Computed values

Ho-Pt compound HoPt3 (space group Pm-3m) by AM05 -> volume 16.5 Å³ per atom [lab value: volume 16.78 Å³/atom (diffraction)]
O11 Pb2 Se2 V2 (space group P-1) by DFT (PBEsol) -> energy of formation -1.61 eV per atom